DFT results

CaPdZnGa(11-20) [R3m], 4.3 Å thick layer
functional: r2SCAN
mean NN distance: 2.624 Å
vertical distance between the film's topmost and bottommost nuclei: 2.421 Å
minimum nearest-neighbour distance: 2.483 Å

Sr₂Ga₆Al₇Si [P1], intermediate defect pair
functional: PBEsol
electronic density of states near the Fermi level (within about 0.4 eV): 0.290 states/eV per atom
pair association energy (negative favors association): -0.074 eV

RhZn₂Ga(11-20) [P6₃/mmc], 10.4 Å thick layer
functional: HSE06
electronic density of states near the Fermi level (within about 0.2 eV): 0.317 states/eV per atom

alpha-SnS [Pnma], Sn-site Be (Be_{Sn}), 1 in every 16 substituted
functional: B1WC
calculated widest gap in the density of states around E_F: 1.628 eV
calculated HOMO-LUMO gap: 1.628 eV
measured: undoped SnS (orthorhombic (GeS-type, Pnma)): band gap = 1.16 eV (single crystal, 20 K, x-polarised optical absorption)

InS [Pnnm], S-site Sb (Sb_{S}), 1 in every 16 substituted
functional: PBEsol
remark: doubtful: it relaxed to a cell whose proportions differ from the given one's by over 8%
substitutional energy: 2.22 eV

ordered Hf₀.₂Ti₀.₈C [I4/m], neutral Ti-site vacancy (V_{Ti}), 40-atom cell, μ_i = μ_i(pure element)
functional: TM
remark: doubtful: it includes the strain energy of another functional's geometry
defect formation enthalpy ΔH_f: 9.16 eV

Y2CrMnO6 [P21/c], neutral Y vacancy, 40-atom cell
functional: HSE06
remark: not the ground state
total spin magnetic moment of the cell: 25 μB
largest single-site spin moment (m_max): 3.432 μB

B20 PdAl, Al-site Co (Co_{Al}), 1 in every 16 substituted
functional: PBEsol+DMFT
largest paramagnetic-state d-shell local moment at long times: 1.736 μB
largest instantaneous d-shell magnetic moment: 1.918 μB

TiCoNiZn [F-43m], (110) surface, 8.1 Å film
functional: HISS
workfunction: 4.43 eV

MgHf₂C [R3m], C-site B (B_{C}), 1 in every 7 substituted
functional: MS0
electronic density of states near the Fermi level (within about 0.4 eV): 0.621 states/eV per atom

orange HgI₂ [I4₁/amd]
functional: LDA
average electron effective mass: 0.21 m₀
measured: HgI2 (phase not stated): electron mass = 0.39 m_e (along c, polaron mass, at 5 K or lower, cyclotron resonance)

HfTa₂Nb₃N₆ [P-6m2], N-site S (S_{N}) (next to 6 Nb), 1 in every 24 substituted
functional: r2SCAN
cell parameter a: 3.002 Å
cell parameter along the c axis: 16.89 Å
average bond length at the dopant site (6 nearest neighbors): 2.347 Å
change in cell volume per atom: 1.948 %

TiNi₂Cu(001) [Pmmn], 13.1 Å thick layer
functional: r2SCAN
electronic density of states near the Fermi level (within about 0.2 eV): 0.589 states/eV per atom

CoPt₄(10-11) [R-3m], 7.1 Å thick layer
functional: r2SCAN
workfunction: 5.52 eV

CsRbMg₄Hg₄As₆ [Fmmm]
functional: PET-MAD-S 1.6 (machine-learned potential)
isotropic aggregate V_S: 1.689 km s⁻¹
elastic-constant Debye temperature T_D: 186.2 K

YTa₃N₆ [P2₁/m], N-site P (P_{N}) (site 1 of 6), 2.78% P doping
functional: PBEsol
calculated widest gap in the density of states around E_F: 0.399 eV
calculated HOMO-LUMO gap: 0.399 eV

MgScMoO₄ [Imma], Mo-site Ta (Ta_{Mo}), 25% Ta doping
functional: r2SCAN
electronic density of states near the Fermi level (within about 0.4 eV): 0.356 states/eV per atom

TaNb2W3 [P4/mmm]
functional: OFR2
remark: doubtful: it includes the strain energy of another functional's geometry
formation energy: -0.06 eV/atom

Ga4AlAsSb4 [Cm]
functional: PET-OMat-S+D3(BJ) (machine-learned potential)
remark: without LO-TO splitting
ω_max(Γ): 343 cm^-1

VNi₆In [P4/mmm]
functional: PBEsol
electronic density of states near the Fermi level (within about 0.4 eV): 0.663 states/eV per atom

Rb₂KCoH₆ [Fm-3m], Rb-site Ca (Ca_{Rb}), 1 in every 8 substituted
functional: r2SCAN
cell parameter a: 8.262 Å
average bond length at the dopant site (12 nearest neighbors): 2.714 Å
change in cell volume per atom: -3.451 %

TiSiSb(100) [P4/nmm], 9.0 Å thick layer
functional: SOGGA
remark: doubtful: it includes the strain energy of another functional's geometry
surface formation energy: 1.78 J m⁻²

antiperovskite Mn₄N [Pm-3m], Mn-site In (In_{Mn}) (12-fold site), 1 in every 32 substituted
functional: r2SCAN
substitutional energy: -1.05 eV

MoRuAl₄(010) [Cmmm], 8.5 Å thick layer
functional: PBEsol
workfunction: 3.84 eV

B₂PSb(11-20) [R3m], 6.9 Å thick layer
functional: LAK
ionization potential: 5.28 eV

Au₅CuBi [P4/mmm], Cu-site Ni (Ni_{Cu}), 1 in every 4 substituted
functional: PBEsol
substitutional energy: 0.39 eV

ZrS₂ [P6₃mc], S-site Cl (Cl_{S}) (site 1 of 2), 1 in every 16 substituted
functional: HSE06+D3(BJ)
calculated widest gap in the density of states around E_F: 1.301 eV
calculated HOMO-LUMO gap: 0.000 eV
measured: undoped ZrS2 (P-3m1): band gap = 1.82 eV

Cs₂HOCl, (010) thin film, around 9 Å in thickness, indices relative to the ordered structure's axes, outermost Cs exchanged for K
functional: PBEsol
thickness between the outermost atoms: 8.566 Å
substituent–host nearest-neighbor distance in the film: 2.663 Å

NbAu₄(110) [I4/m], 4.5 Å thick layer
functional: PBEsol
surface formation energy: 1.36 J m⁻²

Pd4Ni5 [I4/mmm]
functional: PBEsol
mean atomic volume: 12.4 A^3/atom

CaY2Te3 [P-3m1], (11-20) surface, 4.4 Å film
functional: PBEsol
ionization potential: 3.02 eV

SrSm2Al2O7 [I4/mmm], N substituting for O (site 3 of 3), 14.3% N
functional: PBEsol
cell parameter a: 3.725 Å
cell parameter along the c axis: 19.80 Å
average bond length at the dopant site (2 nearest neighbors): 1.891 Å
change in cell volume per atom: 1.325 %